How well do first-principles methods describe C10H12O4N2 (P-1)?

### Volume
| source | value | notes |
|---|---|---|
| measured | 9.23 Å³/atom | 294 K, diffraction |
| r2SCAN+rVV10 | 8.46 Å³/atom | calculated |
| rVV10 | 8.625 Å³/atom | calculated |
| r2SCAN+D3(BJ)-ATM | 8.652 Å³/atom | calculated |
| r2SCAN+D3(BJ) | 8.551 Å³/atom | calculated |
| HSE06+D3 | 8.707 Å³/atom | calculated |
| HSE06+D3(BJ) | 8.835 Å³/atom | calculated |
| BEEF-vdW | 9.783 Å³/atom | calculated |